First-principles data

According to PBE+D3(BJ), ZrTiCl8 (space group P2) (1 + 1 superlattice) has a volume of 26 Å³/atom.
At the PET-MAD-S 1.6 (machine-learned potential) level, Ta$_{2}$W$_{2}$CN (space group P2/m) shows a volume of 13 Å³/atom.
According to DFT-LDA, hcp cadmium metal (space group P6$_{3}$/mmc) has a volume of 20 Å³/atom. Measurements on it find a volume of 21.59 Å³/atom (diffraction).
According to PW91, L10 titanium aluminide ((1,1) superlattice) has a volume of 16 Å³/atom.
According to GGA-PBEsol, CdMgAsI (space group R3m) has a volume of 32 Å³/atom.
At the GGA-PBE level, CuCoNiGe$_{2}$ (space group Pm) ((2,2) superlattice) shows a volume of 13 Å³/atom.
At the MACE-MPA-0 (machine-learned potential) level, magnesium germanium arsenide (space group I-42d) shows a volume of 26 Å³/atom.
At the AM05 level, TaInS$_{2}$ (space group P-6m2) shows a volume of 20 Å³/atom.
According to EAM (force field), CoPtNi2 (space group P2/m) has a volume of 12 Å³/atom.
According to PET-OMat-S (machine-learned potential), CsRbSnCl$_{6}$ (space group R-3m) ((2,2) superlattice) has a volume of 33 Å³/atom.
According to GGA-PBE, Zr$_{2}$AlAsTe$_{2}$ (space group P-4m2) has a volume of 23 Å³/atom.
At the GGA-PBEsol level, V4C2AsP (space group P-3m1) (2 + 2 superlattice) shows a volume of 11 Å³/atom.
According to PET-OMAD-S (machine-learned potential), CuAu-ordered Ga$_{0.5}$In$_{0.5}$P (space group P-4m2) has a volume of 23 Å³/atom.
At the optB88-vdW level, ordered Ba$_{1.5}$Sr$_{0.5}$Bi (space group Immm) shows a volume of 45 Å³/atom.
According to PBE+D3(BJ), AlVSe$_{2}$S$_{2}$ (space group P2/m) ((2,2) superlattice) has a volume of 19 Å³/atom.
At the GGA-PBE level, PdRuNi$_{2}$Ge$_{2}$Si$_{2}$ (space group Pm) ((2,2) superlattice) shows a volume of 14 Å³/atom.